Task: estimate the PBEsol result for RuCoNi in Cm.
Answer: density of states within about 0.2 eV of the Fermi energy 1.300 states/eV per atom, spin polarisation near the Fermi level -13.27 % and largest atomic spin magnetic moment 1.380 μB

Q: What does AM05 give for ordered Cd0.75Zn0.25Te in Cmmm?
A: The average volume per atom is 26.0 A^3/atom.

As measured, unstrained GaSb (cubic, F-43m) has a Debye temperature of 269 K (300 K).
Task: estimate the PBE+D3(BJ) result for GaSb in F-43m (on the lattice of InSb).
Answer: transverse elastic wave velocity in the polycrystal 2.241 km s⁻¹ and Debye temperature from elastic constants 222.8 K

Q: What does PW91 give for RuPd2NiGe2 in P-4m2 (+1% biaxial strain in the (001) plane)?
A: The density of states within about 0.2 eV of the Fermi energy is 0.761 states/eV per atom.

Experimentally, TlSe (tetragonal, I4/mcm) has a formation enthalpy of -61.1 kJ/mol, or -0.317 eV/atom (298 K).
Q: What does PET-OMAD-S (machine-learned potential) give for thallium monoselenide in I4/mcm?
A: The ΔEf is -0.24 eV atom⁻¹.

Task: estimate the PBE0@PBE result for Cs2NaAlCl6 in Fm-3m (-1% (001) biaxial strain).
Answer: calculated minimum direct energy gap 6.361 eV

Q: What does revTPSS give for YAuAs2 in P4/nmm?
A: The average volume per atom is 19.9 A^3/atom.

Q: What does MACE-MPA-0 (machine-learned potential) give for MnFePtNi in Pmmm?
A: The bulk modulus B is 183 GPa.

Q: What does PBEsol give for AlCu in P-6m2 (uniaxial [1-100] strain of +1%)?
A: The lowest optical-branch frequency at the BZ center (negative for an imaginary mode) is 181.5 1/cm.

Task: estimate the MACE-MPA-0 (machine-learned potential) result for In2GaSb2As in Imm2.
Answer: average volume per atom 31.8 A^3/atom

In the lab, YTaO4 (P2/c) shows a volume of 12.25 Å³/atom (diffraction).
Q: What does SevenNet-0 (machine-learned potential) give for yttrium tantalate in P-4m2?
A: The average volume per atom is 11.6 A^3/atom.

Q: What does PET-OMAD-S (machine-learned potential) give for Nb3CN2 in C2/m ((001) biaxial strain, ε∥ = -2.25%, ε⊥ = 0)?
A: The E_strain is 24.94 meV atom⁻¹ and the average in-plane stress (tensile positive) is -17.58 GPa.

Q: What does PBEsol give for cubic zirconium dioxide?
A: The relative energy E_rel (reference: C2/m structure) is -48.28 meV atom⁻¹.

Task: estimate the PET-MAD-S 1.6+D3(BJ) (machine-learned potential) result for Bi2Sb4Se2Te7 in Cm (-3% biaxial strain in the (100) plane).
Answer: average volume per atom 30.8 A^3/atom

Q: What does PBEsol give for Rb2PbClF6 in Fm-3m?
A: The density of states within about 0.2 eV of the Fermi energy is 0.834 states/eV per atom, the elastic constant C11 is 17.64 GPa, the elastic constant C12 is 22.44 GPa and the elastic constant C44 is -6.14 GPa.

Measurements on unstrained Li2PtGa (F-43m) find a volume of 13.97 Å³/atom (diffraction).
Q: What does SevenNet-l3i5 (machine-learned potential) give for Li2PtGa in F-43m (-3% (110) biaxial strain)?
A: The average volume per atom is 13.4 A^3/atom.

Task: estimate the GFN1-xTB (tight binding) result for ZrGeSi4N8 in Pm.
Answer: lowest optical-branch frequency at the BZ center (negative for an imaginary mode) 74.93 1/cm

Task: estimate the PBE result for Ga2ScN3 in P63mc (+2.4% uniaxial strain along [11-20]).
Answer: E_strain 4.608 meV atom⁻¹ and uniaxial tensile stress (negative in compression) 4.753 GPa

Task: estimate the WC result for YGa5N6 in P-3m1.
Answer: calculated VBM–CBM gap 0.49 eV

Q: What does PBEsol give for Pb3Hg3Se2Te4 in P3m1?
A: The crystallographic density Dx is 6.935 g/cm³, the mean distance to the closest neighbouring atom is 2.847 angstrom, the lattice constant a is 4.595 angstrom, the lattice constant c is 24.77 angstrom and the mean distance between the lead site and the 4 closest atoms is 3.027 angstrom.

Task: estimate the PBEsol result for Ti4CN3 in Pmmm.
Answer: density of states within about 0.2 eV of the Fermi energy 0.386 states/eV per atom

Q: What does r2SCAN give for YScSi2O7 in C2 (+2.4% (001) biaxial strain)?
A: The lowest optical-branch frequency at the BZ center (negative for an imaginary mode) is 115.0 1/cm, the mean electronic dielectric constant ε∞ is 3.223 and the polarization-averaged long-wavelength refractive index is 1.795.

Task: estimate the PBE result for zinc-blende Si0.5Ge0.5.
Answer: polycrystalline shear modulus in the Voigt-Reuss-Hill approximation 56.93 GPa, Hill Young's modulus EH 136.0 GPa, elastic constant C11 131.7 GPa, elastic constant C12 45.26 GPa and elastic constant C44 68.45 GPa

Q: What does PBEsol give for ordered Ta0.5Nb0.5P in Imm2 (uniaxial [100] strain of -0.5%)?
A: The average volume per atom is 15.5 A^3/atom.

Q: What does LDA give for behierite (BTaO4)?
A: The lowest optical-branch frequency at the BZ center (negative for an imaginary mode) is 130.8 1/cm.

Q: What does PBEsol give for Sc4AlBN6 in P3m1?
A: The crystallographic density Dx is 3.406 g/cm³, the mean distance to the closest neighbouring atom is 1.912 angstrom, the lattice constant a is 3.353 angstrom, the lattice constant c is 15.11 angstrom and the mean distance between the scandium site and the 4 closest atoms is 2.061 angstrom.

Q: What does PBE give for In2GaAlP4 in R3m (uniaxial [11-20] strain of -1.2%)?
A: The conduction-band effective mass is 0.10 mₑ.

Experiment gives LiNbO3 (R3c) an optical gap of 3.78 eV (single crystal, indirect, non-reduced crystal, optical absorption).
Q: What does r2SCAN give for rhombohedral lithium niobate in R3c (initial symmetry: Cc (No. 9))?
A: The calculated VBM–CBM gap is 4.00 eV.

In the lab, AlSb (sphalerite, F-43m) shows a formation enthalpy of -12.44 kcal/mol, or -0.2697 eV/atom (298 K, extrapolated from 800 K with constant ΔCp, solid-electrolyte emf).
Task: estimate the PET-MAD-S 1.6+D3(BJ) (machine-learned potential) result for wurtzite AlSb in P63mc.
Answer: ΔEf -0.22 eV atom⁻¹

Q: What does LDA+U give for GeSiN2O in P2_1 (remark: doubtful)?
A: The hole effective mass mh* harmonically averaged over directions is 1.869 mₑ.

Q: What does HSE06@PBE give for a two-dimensional crystal of yttrium oxychloride (in the BiOCl lattice)?
A: The calculated VBM–CBM gap is 6.68 eV.

Task: estimate the MEAM (force field) result for MnFe2Ni9 in P-3m1 (uniaxial [1-100] strain of -0.75%).
Answer: E_strain 0.448 meV atom⁻¹ and uniaxial tensile stress (negative in compression) -1.706 GPa